According to DFT (r2SCAN), a neutral vacant oxygen site (Va_{O}) in Nd15Al16O48 (#155) (at the O-rich extreme) has an E_form of -0.09 eV. At the DFT (r2SCAN) level, CsLa2AgSe4 (Cmcm) shows an ε_elec from r2SCAN of 5.97. According to DFT (r2SCAN), K2LiGdH6 (Fm-3m) has a G of 13 GPa and an elastic modulus (E) of 33 GPa. At the r²SCAN, with faces that a learned potential relaxed and DFT didn't level, KSi2P3 (C2/c) shows a 5 nm particle formation energy from slabs optimized with a machine learning potential rather than DFT of -0.323 eV/atom. At the DFT (r2SCAN) level, interstitial H in LaCo8NiSi4 (I4/mcm) shows a binding energy of a single interstitial H atom of 0.21 eV, a ΔV_rel(H_i) of 2.6 Å^3, a ΔM_tot of the cell on adding one H atom of 0.46 Bohr magnetons and a drop in the cell's total magnetization with one H atom added of -0.46 Bohr magnetons. At the DFT (r2SCAN) level, the (102) surface of Li2MgZnAs2 (I-42d) shows a surface energy σ of 0.65 J/m^2. According to DFT (r2SCAN), Mn3P (#82) has a formation energy from the elements of -0.39 eV/atom. At the DFT (r2SCAN) level, LaAl(BO3)2 (#148) shows a formation energy from the elements of -3.15 eV/atom. At the DFT (r2SCAN) level, Ca2Co20CuB6 (#225) shows a ρ of 7.64 g/cc, a formation energy with respect to competing phases of 159 meV per atom, an E_coh of 4.83 eV/atom and a Fermi-level density of states of 0.80 per eV per atom. At the r²SCAN+rVV10 level, Li2HgCl4(010) (#74) (remark: from the mean of two faces 0.6 eV apart) shows an EA (semi-local DFT) of 4.57 eV and an ionization energy (IE) calculated with a semilocal XC functional of 7.18 eV. At the DFT-PBEsol level, Mo4RuPd3 (P4mm) shows a ρ of 11.30 g/cc, a formation energy with respect to competing phases of 98 meV per atom and a Fermi-level density of states of 0.60 per eV per atom. At the hybrid DFT (HSE06) level, K2NaYF6 (#14) shows a calculated bandgap energy of 9.15 eV. According to r²SCAN+rVV10, Ba7Bi2Te4(1-11) (#1) has a surface energy σ of 0.51 J/m^2. According to DFT (r2SCAN), the (11-20) surface of Mn9Pd10Ge8 (R3) has a surface energy σ of 1.30 J/m^2. At the DFT (r2SCAN) level, SiO2 (C2/c) shows a bulk modulus B of 143 GPa. As measured, SiO2 (amorphous, fused quartz) has a bulk modulus of 36.5 GPa (approximate). At the DFT (r2SCAN) level, LiCuZnTe2(11-20) (#156) shows a surface energy σ of 0.28 J/m^2. According to DFT (r2SCAN), W4SeS7 (#186) has a net magnetic moment μ of 0.00 μB/atom. At the r²SCAN+U level, MnFeSnSb2(PO4)6 (#1) shows a V/N of 12.8 Å³/atom. At the hybrid DFT (HSE06) level, LiAlO2 (#141) shows a calculated bandgap energy of 8.15 eV. At the r²SCAN+rVV10 level, K3TaTe4(111) (#217) shows a surface energy σ of 0.36 J/m^2. At the DFT (r2SCAN) level, Bi2S3 (#166) shows a V/N of 27.3 Å³/atom. In experiments on Bi2S3 (Pnma), the volume is 25.36 Å³/atom (diffraction). At the DFT (r2SCAN) level, LaZr2CN2 (#164) shows a ρ of 7.08 g/cc, a formation energy with respect to competing phases of 31 meV per atom, an E_coh of 6.92 eV/atom and a Fermi-level density of states of 0.22 per eV per atom. According to DD-r²SCANH, HoCuO2 (R-3m) (remark: 4f levels left out) has an energy by which the lowest direct gap exceeds the band gap with the DD-r2SCANH functional of 0.09 eV. According to HSE06, as a correction to r²SCAN+rVV10, Rb2Ag2TeS(001) (#51) has a HSE06-calculated ionization energy (IE) of 2.24 eV and a hybrid-functional (HSE06) electron affinity at the most stable facet of 0.58 eV. According to HSEsol, Ba7Bi8TeCl40 (#3) (NM calculation) has a formation energy from the elements of -1.60 eV/atom. At the DFT (r2SCAN) level, Ca2ScO3(010) (#71) shows a surface energy σ of 0.66 J/m^2. According to hybrid DFT (HSE06), K8Tl3Nb2O6F9 (#139) has a calculated minimum direct band gap of 3.92 eV. According to DFT (r2SCAN), ScPd3 (#194) has a formation energy from the elements of -0.85 eV/atom. At the r²SCAN, with HSE06's ε∞ level, Gd2MgHfO6 (#73) shows a maximum phonon frequency ω_max at Γ (with NAC) of 671 cm^-1. At the DFT (r2SCAN) level, LuHf2Pt3Sn2Bi (#36) shows a G of 44 GPa and an elastic modulus (E) of 116 GPa. At the r²SCAN+U level, CuBeO2(201) (#131) shows a surface energy σ of 1.45 J/m^2. According to DFT (r2SCAN), La3PTe2 (#71) has a G of 33 GPa and an elastic modulus (E) of 84 GPa.